DFT results

Formula, Symmetry, System, Method, Remark, Result, observed
Pr2Zr2O7, Fd-3m, -, DFT-HSE06, 4f moments left out, net moment 0.0 μB per atom, -
CaIn, Pm-3m, -, "derived from r2SCAN, and from the RPA on the lowest face (on RPBE's orbitals, with r2SCAN's relaxation)", -, ratio of shear modulus times atomic spacing to surface energy by the RPA 8.44, -
Yb2O3, Ia-3, -, DFT-r2SCAN, -, shear modulus 69 GPa; Young's modulus 180 GPa, "shear modulus = 72.89 GPa (Mn2O3 type, polycrystal, 298 K, resonance), Young's modulus = 199 GPa (polycrystal, compiled measured moduli)"
SrGeO4H2, I-42d, -, derived from a search for surface states (r2SCAN), -, share of the crystal's semilocal gap that the face keeps 86 %, -
PaMoO5, C2/c, -, DFT-HSE06, -, calculated band gap 1.3 eV, -
NbSe2Cl2, P-1, Te_Cl defect, "the study of a defect (r2SCAN+rVV10, against HSE06's band edges)", -, "defect's formation energy in mid-gap, under the growth that favours it 1.14 eV", -
MnPt6Sb, Fm-3m, -, DFT-r2SCAN, -, calculated band gap 0.0 eV, -
Ti3GeC2, P63/mmc, -, DFT-r2SCAN, -, volume 12 Å³ per atom, -
Hf3Cu4Si4, Immm, (011) surface plane, DFT-r2SCAN, -, work function 3.9 eV, -
BaCrO4, I41/a, -, DFT-HSE06, -, calculated band gap 4.0 eV, BaCrO4 (Pnma): optical gap = 2.63 eV (at an unstated temperature)
AgCu16Mg8Ge7Te32, I-42m, (001) surface plane, r2SCAN+rVV10, -, surface energy 0.5 J/m², -
perovskite BaZrS3, -, -, DFT-r2SCAN, -, net moment 0.0 μB per atom, -
rock-salt ZrS, Fm-3m, (100) surface plane, DFT-r2SCAN, -, surface energy 0.2 J/m², -
Hg3TeI4, Cc, -, r2SCAN+rVV10, -, bulk modulus 15 GPa, -
kesterite Ag2ZnGeSe4, -, -, r2SCAN+rVV10, -, energy of formation -0.4 eV per atom, -
Pr2Co15Al2, R-3m, -, DFT-r2SCAN, -, bulk modulus 143 GPa, -